SnSi₃Ge₆ (Cm) | PET-OMat-S (machine-learned potential) (remark: without LO-TO splitting) | maximum zone-center phonon frequency (no LO-TO splitting) 381 cm^-1
copper zinc gallium telluride (CuZn₂GaTe₄) (I4̄2m), -1.6% (100) biaxial strain | MACE-MPA-0 (machine-learned potential) (remark: without LO-TO splitting) | maximum zone-center phonon frequency (no LO-TO splitting) 191 cm^-1
ruthenium nickel germanide (RuNiGe) (P4/nmm) | r²SCAN+rVV10 | electronic density of states near the Fermi level (within about 0.2 eV) 0.528 states/eV per atom | electron spin polarization in an energy window around E_F -44.97 % | largest atomic spin magnetic moment 1.163 Bohr magnetons
lanthanum cobalt germanide (La₂Co₃Ge) (R3̄m), lattice parameters set to La₂Rh₃Ge values | DFT-r2SCAN | electronic density of states near the Fermi level (within about 0.2 eV) 0.797 states/eV per atom
mercury zinc selenide (Hg₃Zn₄Se₇) (I4̄m2), lattice parameters set to Hg₃Zn₄S₇ values | DFT-r2SCAN | calculated bandgap energy 0.87 eV
niobium zinc aluminum nitride (Nb₄ZnAlN₂) (P6̄m2) | r²SCAN+D3(BJ)-ATM+SOC | electronic density of states near the Fermi level (within about 0.2 eV) 0.611 states/eV per atom
Na₂CdSiSeTe₃ (Cm) | DFT-HSE06 | volume 31.4 A^3/atom
BaScS₂F (P4/mmm) | PET-MAD-S 1.6 (machine-learned potential) | bulk elastic modulus 73 GPa
RuRh2Zn (I-4m2) | DFT-PBEsol | resistivity ρ at 300 K 15.6 μΩ-cm
Cd₂Mg₂SeTe₃ (Pmm2) | DFT-HSE06 | calculated lowest direct bandgap 2.110 eV
BSi₂As (I4̄2d) | optB86b-vdW (remark: doubtful: the gap is so narrow that the bands may be crossed or inverted) | calculated bandgap energy 0.08 eV
Sc3IrRh2Ga3 (P-62m) | DFT-PBEsol | bulk elastic modulus 139 GPa
delafossite LaCuO₂ (R3̄m), +2.4% (0001) biaxial strain | DFT-HSE06 | unit-cell parameter a 3.927 angstrom | length of lattice vector c 16.75 angstrom | density 5.222 g/cm³ | average distance from each atom to its closest neighbor 1.972 angstrom | shortest La–neighbor distance in the first coordination shell 2.473 angstrom | longest La–neighbour distance in the first coordination sphere 2.473 angstrom; vs expt.: unstrained LaCuO2 (R-3m): a = 3.83, c = 17.1 Å (diffraction)
2H-zinc selenide, +2% axial strain in the [11̄00] direction | DFT-r2SCAN | mean strain normal to the load axis -0.566 %
La₃Bi₆SbAs₂ (C2/m), -0.5% (010) biaxial strain | PET-OMat-S (machine-learned potential) (remark: doubtful: it relaxed to a cell whose proportions differ from the given one's by over 8%) | volume 29.6 A^3/atom
barium cadmium oxide (BaCdO₂) (R3̄m) | DFT-PBEsol (remark: without LO-TO splitting) | maximum zone-center phonon frequency (no LO-TO splitting) 407 cm^-1
lithium strontium orthosilicate (I4̄2m) | DFT-r2SCAN | E_form -2.93 eV per atom
CoCu3 (R-3m) | EAM (force field) | volume 11.7 A^3/atom
molybdenum diphosphide (Cmc2₁) | PBEsol+DMFT | largest persistent d-electron local moment in the paramagnet 0.000 Bohr magnetons | largest instantaneous d-shell moment m_inst 1.706 Bohr magnetons | quasiparticle mass enhancement 1.083
Mg3Zr4Al (P4/mmm) | DFT-HSE06 | electronic density of states near the Fermi level (within about 0.2 eV) 0.514 states/eV per atom
YScS2 (P4/mmm) | DFT-r2SCAN | calculated bandgap energy 0.00 eV
strontium aluminum oxide (Sr₃AlO) (Pm3̄m), lattice parameters set to Sr₃InO values | DFT-r2SCAN | electronic density of states near the Fermi level (within about 0.2 eV) 0.879 states/eV per atom
Al₂In₂NAsSb₂ (Fmm2) | DFT-HSE06 | E_form -0.21 eV per atom
Zn2SiO4 (P-3m1) | DFT-PBEsol | elastic Debye temperature θ_D 393.8 K; vs expt.: Zn2SiO4 (willemite, R-3): Debye temperature 815 K (298 K, calorimetric, effective value from heat capacity at room temperature)
GaTe (R-3m), -1.5% uniaxial strain along [11-20] | r²SCAN+D3(BJ) | energy relative to the unstrained structure 1.577 meV/atom | uniaxial stress σ (positive in tension) -1.123 GPa
scandium indium oxide (Sc₇InO₁₂) (Pm) | DFT-r2SCAN | average distance from Sc to its 7 nearest neighbors 2.203 angstrom | average distance from In to its 7 nearest neighbors 2.273 angstrom
K₂CdSiSe₄ (I4̄2m), lattice parameters set to K₂CdSiTe₄ values | DD-RSH-CAM | calculated lowest direct bandgap 3.533 eV
sellaite (magnesium fluoride), TiO2 (rutile) type input geometry | DFT-PBEsol (remark: without LO-TO splitting) | maximum zone-center phonon frequency (no LO-TO splitting) 507 cm^-1; vs expt.: highest zone-centre phonon 511.2 cm⁻¹ (rutile, single crystal, 300 K, Raman spectroscopy)
lanthanum tin germanide (LaSn₂Ge₂) (P3̄m1), lattice parameters set to LaGa₂Ge₂ values | DFT-PBEsol | ρ_0λ along c 11.42 10⁻¹⁶ Ω m²
Pb₃ZnSTeSe₂ (Amm2) | DFT-r2SCAN (remark: doubtful: the cell and its end members may not have kept one structure) | E_mix (ref. Pb₃ZnSTe₃ and Pb₃ZnSSe₃, both Amm2) 29.75 meV/atom
barium calcium bromide (BaCa₂Br₆) (P3̄1m), -1.2% axial strain in the [0001] direction | DFT-HSE06 | volume 37.3 A^3/atom
Ca2Mg4Pd3Pt (Amm2) | DFT-r2SCAN | density 5.544 g/cm³ | average distance from each atom to its closest neighbor 2.754 angstrom | unit-cell parameter a 5.911 angstrom | unit-cell parameter b 5.910 angstrom | length of lattice vector c 11.86 angstrom | average distance from Pt to its 5 nearest neighbors 2.650 angstrom